[PBEsol] Cd2MnSeTe2 in Imm2, ε_biax = -3% in the (001) plane: cell parameter a = 4.322 Å, lattice constant b = 4.333 Å, length of lattice vector c = 19.32 Å, mass per unit volume = 5.636 g/cm^3, avg. NN distance rNN = 2.655 Å, shortest Mn nearest-neighbour distance = 2.516 Å
[MACE-MPA-0 (machine-learned potential)] CuGaO2 in R3m, [11-20] axis strained uniaxially by +1.5%: mean atomic volume = 13 A^3/atom; vs measured: unstrained CuGaO2 (R-3m): volume 11.32 Å³/atom (diffraction)
[optB88-vdW] 1T-Se2Ta: DOS within ~0.2 eV of EF = 0.564 states/eV per atom, average Fermi velocity = 4.772 10⁵ m/s, G_VRH = 25.87 GPa, polycrystalline Young's modulus (Hill) = 63.94 GPa, energy relative to the 2H phase = 8.90 meV/atom, Poisson's ratio (Hill) = 0.236
[PET-OMat-S (machine-learned potential)] CuLi2MoNaSe4 in P-42m (remark: not the ground state): C11 = 39.55 GPa, C12 = 18.99 GPa, C13 = 18.88 GPa, C33 = 48.33 GPa, C44 = 1.95 GPa
[PET-OMat-S (machine-learned potential)] O4TiV in Pc: mean atomic volume = 11 A^3/atom
[r²SCAN] Pt3Si4W in Pm: mass per unit volume = 12.16 g/cm^3, avg. NN distance rNN = 2.451 Å, cell parameter a = 5.635 Å, lattice constant b = 3.416 Å, length of lattice vector c = 6.255 Å, conventional unit cell angle β = 90.67 deg
[r²SCAN+rVV10] As3H2NaO9 in P-1, +1% biaxial strain parallel to (001), zero out-of-plane strain: electron band mass = 0.52 mₑ
[PBEsol] Co7Fe3 in Amm2, ε_biax = +2% in the (001) plane: magnetic moment per atom = 1.8 μB per atom